crystal & symmetry & case & theory & remark & calculated energy gap [eV] & experimental value \\
\hline
Hg2Pd & C2/m, #12 & - & SG4 & - & 0.00 & - \\
Zn4Au5Hf & P4/mmm, #123 & -2% (001) biaxial strain & DFT-PBEsol & - & 0.00 & - \\
TiMn2Se6 & P-3m1 & - & DFT (r2SCAN) & - & 0.00 & - \\
Pd5Co3 & Pmm2, #25 & - & hybrid DFT (HSE06) & doubtful: the cell isn't fully relaxed & 0.00 & - \\
GaNiSc & P-62m, #189 & with the lattice vectors of ScPdGa & BEEF-vdW & - & 0.00 & - \\
BiIn2CuSe2 & I-4m2, #119 & - & DFT-PBEsol & - & 0.00 & - \\
Ir3Sn4 & C2/m & -1.2% uniaxial strain along [100] & DFT (LDA) & - & 0.00 & - \\
Y3O4At & P4/mmm, #123 & - & LC-ωPBE & - & 8.24 & - \\
Bi2TeO6 & Cmce & at 6 GPa & DFT-PBEsol & - & 1.43 & - \\
Li2MgGeSe4 & I-42m, #121 & - & PBEsol0 & - & 3.30 & - \\
GaCl2 & Cm, #8 & - & hybrid DFT (HSE06) & - & 4.58 & - \\
K2SrBe2F8 & R-3m & - & r2SCAN0 & - & 10.78 & - \\
ZnCaOTe & P63mc, #186 & - & WC & - & 1.55 & - \\
CdCu2SiTe4 & Ama2, #40 & +2.25% shear deformation between [100] and [010] & DFT (r2SCAN) & - & 0.53 & - \\
Ga2AlN2P & Imm2 & - & hybrid DFT (HSE06) & - & 0.74 & - \\
Ni3Co4Ag & P3m1, #156 & -1.5% (0001) biaxial strain & PBEsol+DMFT & - & 0.00 & - \\
AuCs5O2Te & P4/mmm, #123 & - & hybrid DFT (HSE06) & - & 2.19 & - \\
ilmenite SnZnO3 & - & - & r2SCAN0 & - & 4.52 & band gap = 3.7 eV (powder, optical absorption) \\
N & Immm, #71 & at 4.5 gigapascals & r2SCAN+D3(BJ) & - & 6.67 & N2 (Pa-3): optical gap = 8.5 eV (film, 6 K, VUV absorption) \\
Ba3OS2 & P-3m1, #164 & P3m1 ordering, 33% unlike pairs & r2SCAN0 & - & 3.99 & - \\
Cu3Ag & C2/m, #12 & +1.2% (001) biaxial strain & DFT-PBEsol & - & 0.00 & - \\
ordered CdSe0.125Te0.875 & Pmm2, #25 & - & hybrid DFT (HSE06) & - & 1.38 & - \\
SnBa & P63/mmc, #194 & - & TPSS & - & 0.00 & - \\
Ge20H46N2O2Zn2 & P-1, #2 & - & mBEEF & - & 3.30 & - \\